Calculated properties

At the GGA-PBEsol level, intermetallic TlGaBi₂ (P4/mmm) (under biaxial strain of -1% in the (001) plane) shows a calculated VBM–CBM gap of 0.0 eV. At the B3PW91 level, ordered Cd₀.₅Zn₀.₅Se (P3m1) (under biaxial strain of +1% in the (0001) plane) shows a calculated VBM–CBM gap of 1.9 eV. Experimentally, unstrained Cd0.5Zn0.5Se (alloy, F-43m) has a band gap of 2.1 eV (experimental value quoted from Adachi's 2009 compilation). At the HSE level, Cd2SeTe (P3m1) shows a calculated VBM–CBM gap of 1.0 eV. According to GW (G₀W₀@PBE), MgBi₂TiS₆ (magnesium bismuth titanium sulfide) (R3) has a calculated VBM–CBM gap of 1.7 eV. According to PBE0@PBE, orthorhombic tridymite (silicon dioxide) (C222₁) (shear strain of +1.12% between the [001] and [010] directions) has a calculated VBM–CBM gap of 8.0 eV. In experiments on unstrained SiO2 (amorphous), the band gap is 8.9 eV (approximate). According to TPSS, WP2 (Cmc21) has a calculated VBM–CBM gap of 0.0 eV. Measurements on it find a band gap of 0 eV (a metal, no gap). According to GW (G₀W₀@PBE), t-hafnium dioxide (under biaxial strain of +1.6% in the (001) plane) has a calculated VBM–CBM gap of 6.1 eV. Experimentally, unstrained HfO2 (monoclinic, P21/c) has a band gap of 5.7 eV. At the DFT-LDA level, ordered Sc₀.₅Ga₀.₅N (R3̄m) (at the lattice parameters of ScInN₂) shows a calculated VBM–CBM gap of 1.4 eV. According to HSE06@PBE, Na2Li2OTe (R3m) has a calculated VBM–CBM gap of 1.7 eV. At the r²SCAN+D3(BJ) level, ZnSc2SiO6 (I4/m) shows a calculated VBM–CBM gap of 2.5 eV. At the PBE0@PBE level, elpasolite-type Rb₂NaAlF₆ shows a calculated VBM–CBM gap of 10.3 eV. At the revTPSS level, CoFe2O4 (Fd-3m) (at 5 GPa) shows a calculated VBM–CBM gap of 0.0 eV.